Simulation summary

According to DFT (PBEsol), Hf2ZrTiNb2N6 [C2] has an avg. distance from Ti to its 6 NNs of 2.174 Å and an avg. distance from Zr to its 6 NNs of 2.250 Å. According to DFT (PBE), the neutral Ga vacancy (V(Ga)) (site 1 of 2) in defect chalcopyrite ZnGa2Te4 [I-4] (35-atom cell) (remark: doubtful: the moment doesn't fit the electron count, so bands are partly filled on this k-mesh) has a total spin moment per cell of 0.763 Bohr magnetons and a highest spin magnetic moment among all atomic sites of 0.059 Bohr magnetons. At the DFT (PBEsol) level, Al substituting for Zn (Al(Zn)) in LiNbO3-type ZnTiO3 [R3c] (12.5% Al) shows a total spin moment per cell of 1 Bohr magnetons and a highest spin magnetic moment among all atomic sites of 0.149 Bohr magnetons. According to DFT (PBEsol), the (11-20) facet of ordered In0.5Ga0.5Sb [P3m1] (11.1 Å film) has a specific surface energy of 0.40 J m-2. At the DFT-LDA level, a neutral Te vacancy (site 2 of 7) in GeBiSb3Te7 [P3m1] (36-atom cell) shows a computed ε(lowest unoccupied) − ε(highest occupied) of 0.182 eV. At the DFT (PBEsol) level, the (11-20) facet of ordered Cd0.75Zn0.25Se [P3m1] (8.4 Å film) shows a computed VBM–CBM gap of 1.64 eV. At the MACE-MPA-0+D3(BJ) (machine-learned potential) level, the (100) surface of CsCuO [Cmcm] (11.8 Å film) shows a specific surface energy of 0.35 J m-2. According to DFT (PBE), TaNbO5 [P21/m] has an average volume per atom of 14.2 Å³ per atom. At the DFT-LDA level, the (010) facet of GeSiN2O [Cc] (8.4 Å film) shows an E_vac − E_VBM of 6.83 eV. At the DFT (PBEsol) level, neutral Sc on the Mg site (Sc(Mg)) in MgSc2S4 thiospinel (28-atom cell, from the pure elements) shows a ΔEf of -0.37 eV. At the MACE-MPA-0 (machine-learned potential) level, the (110) facet of TaTiC2 [P4/mmm] (6.6 Å film) shows a specific surface energy of 2.10 J m-2. According to rev-vdW-DF2, a nanosheet of ordered GeS0.5Se0.5 [P2_1/m] (2 layers) has an E_vac − E_VBM of 4.84 eV. As measured, GeS0.5Se0.5 (alloy, Pnma) has an ionisation energy of 5.6 eV (XPS).